First-principles data

We ran PBEsol on AgCu$_3$Au$_3$In [P$\bar{6}$m2] (at 6 GPa) and found that its volume is 14.9 Å³/atom.

When CmS$_2$ [P2$_1$/m] is calculated with PBEsol, the volume is 19.6 Å³/atom.

We ran MACE-MPA-0 (machine-learned potential) on CeGaO3 [Pm-3m] and found that its volume is 11.8 Å³/atom.

When PdTaNbTe$_6$ [Cm] is calculated with rVV10, the volume is 28.3 Å³/atom.

We ran PET-MAD-S 1.6 (machine-learned potential) on H-type La$_2$Si$_2$O$_7$ and found that its volume is 13.2 Å³/atom. Measurements on it find a volume of 13.17 Å³/atom (diffraction).

When Ga$_4$P$_3$Bi [I$\bar{4}$2m] is calculated with PBEsol, the volume is 22.4 Å³/atom.

When C$_4$H$_6$N$_2$S$_2$Ge [Pmmn] is calculated with HSE06+D3, the volume is 14.0 Å³/atom.

When Ba$_2$SnTiO$_6$ [Fm$\bar{3}$m] (-1.5% uniaxial strain along [110]) is calculated with HSE06, the volume is 13.2 Å³/atom.